DFT results

Task: estimate the PBE result for rock-salt sodium hydride.
Answer: mean atomic volume 14 Å³/atom
Experimentally, it has a volume of 14.53 Å³/atom (diffraction).

Task: estimate the LDA result for the (001) surface of beta-gallium oxide (C2/m) (16.8 Å film).
Answer: ionization energy 7.1 eV

Task: estimate the LDA result for the (110) surface of MnRhP4 (P2/m) (7.3 Å film) (remark: doubtful).
Answer: calculated band gap 0.0 eV

Q: What does PET-OMat-S (machine-learned potential) give for the (001) surface of iridium ditelluride (IrTe2) (C2/m) (9.0 Å film)?
A: The E_surf is 0.7 J/m2.

Q: What does PET-OMat-S+D3(BJ) (machine-learned potential) give for a Va_Sr^{0} center (next to 3 Se and 3 Te) in Sr3SeTe2 (P-6m2) (24-atom cell, from the pure elements)?
A: The E_f is 5.7 eV.

Task: estimate the PBEsol result for the (001) surface of YInN2 (I4_1/amd) (4.6 Å film).
Answer: E_surf 1.1 J/m2

Task: estimate the LDA result for Cu2Al3 (P-3m1).
Answer: mean atomic volume 14 Å³/atom

Task: estimate the PBE+D3(BJ) result for a 2D form of delta-gallium selenide (P6_3mc) (1 layer).
Answer: harmonic mean of the directional hole effective masses 3.004 m0

Task: estimate the PBE result for a Li_Ga center in Ga2Al3 (C2/m) (1 in 16) (remark: doubtful).
Answer: N(E) within ~0.4 eV of EF 0.371 states/eV per atom

Task: estimate the r2SCAN result for cubic aluminum arsenide.
Answer: mean atomic volume 23 Å³/atom
Measurements on it find a volume of 22.67 Å³/atom (diffraction).

Q: What does PBEsol give for a neutral Ga-on-Sb antisite (site 2 of 2) in Ga5P2AsSb2 (Cm) (30-atom cell)?
A: The total spin moment ms of the cell is 0.030 Bohr magnetons and the largest atomic spin magnetic moment is 0.003 Bohr magnetons.

Q: What does PBE+rVV10L give for the (001) surface of rock-salt barium selenide (Fm-3m) (16.4 Å film)?
A: The EA is 2.5 eV.
In experiments on BaSe (cubic, Fm-3m), the electron affinity is 0.95 eV (298 K).

Q: What does vdW-DF-C09 give for a neutral O interstitial in Ti2AlN (P63/mmc) (32-atom cell)?
A: The N(E) within ~0.4 eV of EF is 0.428 states/eV per atom.

Q: What does rev-vdW-DF2 give for brucite-type H2CoO2?
A: The calculated band gap is 0.0 eV.

Q: What does PBE give for the (001) surface of CoPtNi (P2/m) (6.4 Å film)?
A: The average distance from each atom to its closest neighbor is 2.530 Å, the extent of the slab's atomic coordinates along the surface normal is 4.171 Å and the minimum atomic pair distance r_min is 2.509 Å.

Q: What does PBE give for the (100) surface of Li2AgSb (Cmcm) (12.1 Å film)?
A: The average distance from each atom to its closest neighbor is 2.758 Å, the extent of the slab's atomic coordinates along the surface normal is 10.49 Å and the minimum atomic pair distance r_min is 2.722 Å.

Task: estimate the PBE+D3(BJ) result for a 2D form of 6R-lead iodide (R-3m) (3 layers).
Answer: EA 3.8 eV

Q: What does AM05 give for ZrTa3C4 (Pm-3m) (remark: doubtful)?
A: The N(E) within ~0.4 eV of EF is 0.317 states/eV per atom.

Task: estimate the PBEsol result for chalcopyrite silver gallium sulfide (I-42d).
Answer: calculated minimum direct band gap 0.986 eV
Experiment gives it a band gap of 2.62 eV (298 K).

Q: What does PBEsol+D3 give for Li2BaMgAs2O8 (P-3)?
A: The conduction-band effective mass is 0.50 m0.

Task: estimate the r2SCAN+D3(BJ) result for a sheet of 4H-CdI2 (P63mc) (3 layers).
Answer: conduction-band effective mass 0.45 m0

Task: estimate the PBE result for Hf5TiN6 (P-3m1).
Answer: N(E) within ~0.4 eV of EF 0.322 states/eV per atom, VRH shear modulus G 159.5 GPa, Young's modulus (Voigt–Reuss–Hill average) 397.3 GPa, C11 458.9 GPa, C12 141.3 GPa and C13 179.4 GPa

Q: What does PBE+D3(BJ) give for SnGe3S8 (I-42m)?
A: The mean atomic volume is 23 Å³/atom.

Task: estimate the revPBE result for the (0001) surface of ScHf3 (P6_3/mmc) (10.1 Å film).
Answer: calculated band gap 0.0 eV

Task: estimate the LDA result for the (100) surface of ε-Ag3Sn (Pmmn) (9.6 Å film).
Answer: E_surf 0.9 J/m2

Q: What does LDA give for hcp Cu (P63/mmc)?
A: The N(E) within ~0.4 eV of EF is 0.310 states/eV per atom.

Task: estimate the PET-OMat-S (machine-learned potential) result for the (100) surface of IrCo2Ni (P2_1/m) (10.3 Å film).
Answer: E_surf 2.5 J/m2

Task: estimate the PBE result for the (11-20) surface of Be3ZnS2Te2 (R3m) (5.8 Å film).
Answer: average distance from each atom to its closest neighbor 2.210 Å, extent of the slab's atomic coordinates along the surface normal 4.407 Å and minimum atomic pair distance r_min 2.014 Å

Q: What does PBEsol give for InAl2P3 (I-4m2)?
A: The unit-cell edge length a is 3.964 Å, the unit-cell edge length c is 16.79 Å, the density ρ is 3.294 g cm⁻³, the average distance from each atom to its closest neighbor is 2.402 Å and the minimum atomic pair distance r_min is 2.377 Å.

Q: What does r2SCAN give for the (010) surface of TaWGe2Si2 (Amm2) (9.3 Å film)?
A: The N(E) within ~0.2 eV of EF is 0.501 states/eV per atom.

Q: What does PBEsol give for ZrMoIr2Si2 (Pmn2_1)?
A: The formation energy per atom is -0.9 eV atom⁻¹.

Q: What does PBEsol give for ScAlGa2O6 (Cm)?
A: The formation energy per atom is -2.6 eV atom⁻¹.